Computed values

Crystal  Symmetry  System  lab value  Functional  Remark  Result
Cr5S4  I4/m  -  -  PET-OMat-S (machine-learned potential)  not the ground state  volume 13 Å³ per atom
rhombohedral ordered In0.5Ga0.5S  No. 160  +1% uniaxial deformation along [0001], cell otherwise fixed  -  rVV10  -  energy relative to the unstrained cell 0.291 meV/atom; uniaxial stress, positive in tension 0.358 GPa
Cu2HgSiSTe2Se  Cm  -  -  r2SCAN+rVV10  -  formation energy -0.3 eV per atom
monoclinic Ba2SrCu6Al3  No. 12  -  -  r2SCAN meta-GGA  -  formation energy -0.2 eV per atom
rock-salt HfC  Fm-3m  +3% biaxial strain in the (111) plane  -  DFT (PBEsol)  -  density of states within about 0.2 eV of the Fermi level 0.152 states/eV per atom; mean Fermi velocity 5.803 10⁵ m/s; energy relative to the unstrained cell 35.16 meV/atom; mean in-plane stress, positive in tension 14.62 GPa
Cu3Ni2  C2/m  on the lattice of Mo3Ni2  -  HSE06 hybrid DFT  -  density of states within about 0.2 eV of the Fermi level 0.455 states/eV per atom
α-tin  -  under +2.25% shear between [110] and [001]  -  r2SCAN meta-GGA  -  mean distance to the nearest neighbour 2.833 Å; shortest distance from Sn to its first shell of neighbours 2.833 Å; longest distance from Sn to its first shell of neighbours 2.854 Å
B20 nickel monosilicide  No. 198  under uniaxial strain of -1.2% in the [111] direction  unstrained NiSi (Pnma): volume 12.10 Å³/atom (diffraction)  DFT (PBEsol)  -  volume 11 Å³ per atom
alpha-cristobalite silica  -  -  highest zone-centre phonon 1196 cm⁻¹ (powder, infrared spectroscopy)  r2SCAN meta-GGA  without LO-TO splitting  highest zone-center phonon frequency 1199 cm⁻¹
beta-ditantalum nitride  -  -  formation enthalpy -270.7 kJ/mol (298.15 K, combustion bomb calorimetry)  DFT (PBEsol)  -  formation energy -1.1 eV per atom
Ta2ZrVN4  P4mm  -  -  vdW-DF-cx  not the ground state; doubtful  density of states within about 0.2 eV of the Fermi level 0.542 states/eV per atom
monoclinic YVOSe2  No. 12  at a pressure of 10 GPa  -  DFT (PBEsol)  -  lowest optical phonon at the zone centre (negative if imaginary) 89.36 cm⁻¹
tetragonal Ti6Ga2C  No. 123  -  -  r2SCAN meta-GGA  -  lattice constant a 4.127 Å; lattice constant c 7.979 Å; density 5.359 g/cm³; mean distance to the nearest neighbour 2.413 Å
orthorhombic HfZrCo2Zn  No. 44  under uniaxial strain of +0.75% in the [010] direction  -  HSE06 hybrid DFT  -  calculated band gap 0.0 eV
tetragonal ordered In0.6Al0.4P  No. 119  -  -  DFT (PBEsol)  without LO-TO splitting  highest zone-center phonon frequency 422 cm⁻¹
tetragonal ordered ZnS0.25Te0.75  No. 121  -  -  PBEsol+D3  -  volume 26 Å³ per atom